DFT results

Within r2SCAN meta-GGA, Zr2Co2Ni (space group Immm) is found to have a V/N of 14.9 Å3/atom. Within DFT (PBEsol), PdAg2Au2 (space group Pmmn) (2 + 2 superlattice) is found to have a V/N of 16.3 Å3/atom. Cu6TiIn (space group Pmm2) (1 + 1 superlattice) was studied in PET-OMAD-S (machine-learned potential), where its V/N equals 13.0 Å3/atom. Within DFT-LDA, ordered Fe3Si0.5Ge0.5 (space group Pm-3) (1 + 1 superlattice) is found to have a V/N of 10.8 Å3/atom. MgHgCd2Se4 (space group I-4) (1 + 1 superlattice) was studied in DFT (PBEsol), where its V/N equals 27.9 Å3/atom. ZrSnGe2O8 (space group Cmmm) (2 + 2 superlattice) was studied in DFT (PBEsol), where its V/N equals 11.0 Å3/atom. Mn2FeIr2CoAl2 (space group P-4m2) was studied in DFT (PBEsol), where its V/N equals 12.4 Å3/atom. rock salt vanadium monocarbide (space group Fm-3m) was studied in rMS-RPBEl, where its V/N equals 9.0 Å3/atom. As measured, VC (Fm-3m) has a volume of 9.14 Å³/atom (diffraction).